DFT results

Formula	Symmetry	Case	Functional	Remark	Formation energy [eV per atom]	observed
isoferroplatinum (Pt3Fe)	-	-	PET-OMat-S (machine-learned potential)	-	-0.21	formation enthalpy -82.78 kJ/mol (high-temperature direct synthesis calorimetry)
trigonal Ti2Se	No. 164	-	LDA	-	-0.71	-
brunogeierite (GeFe2O4)	-	ferromagnetic	r2SCAN	doubtful: it includes the strain energy of another functional's geometry	-1.58	-
cubic Cr3Fe2NiC	No. 227	-	PBE	-	0.11	-
Ga2Pb	P-3m1	-	LDA	-	0.11	-
tetragonal Ba3TaTi2O9	No. 123	-	SevenNet-l3i5 (machine-learned potential)	-	-3.05	-
tetragonal Ag2GaAlTe4	No. 82	-	PET-MAD-S 1.6 (machine-learned potential)	-	-0.40	-
rhombohedral Cd2In3AlO8	No. 166	-	PBEsol	-	-1.76	-
VZrS4	-	sheet	MACE-MPA-0 (machine-learned potential)	-	-1.13	-
trigonal Sn5Si7	No. 156	-	MACE-MPA-0 (machine-learned potential)	-	0.14	-
HfZrO4	I41/a	-	PBEsol	-	-3.53	-
monoclinic Y3Sc2Al3N8	No. 8	-	LDA	-	-2.01	-
InYAl4N6	P3m1	-	PBE	doubtful: it includes the strain energy of another functional's geometry	-0.96	-
rhombohedral Ho2Co6Zn9Ge2	No. 166	-	PBE	-	-0.19	-
rhombohedral KLiBi2O6	No. 155	-	revTPSS	doubtful: it includes the strain energy of another functional's geometry	-1.11	-
Sr2TiPbO6	P4/mmm	-	revPBE	doubtful: it includes the strain energy of another functional's geometry	-2.16	-
hexagonal Ga2SbBr	No. 187	-	LDA	-	-0.19	-
fluorite-type Al2Cu	-	-	LDA	-	-0.22	Al2Cu (θ, I4/mcm): formation enthalpy -40.2 kJ/mol
rhombohedral ScSbI6	No. 146	-	PET-MAD-S 1.6+D3(BJ) (machine-learned potential)	-	-1.18	-
tetragonal CoNiSn4	No. 129	-	WC	doubtful: it includes the strain energy of another functional's geometry	-0.18	-
orthorhombic TiTaAl6	No. 65	-	r2SCAN	-	-0.41	-
inverse perovskite Sc3AlC	-	-	rSCAN	-	-0.73	-
trigonal ordered In0.5Ga0.5P	No. 156	-	PW91	-	-0.30	-
rhombohedral Sb10Te3	No. 166	-	vdW-DF-C09	-	-0.05	-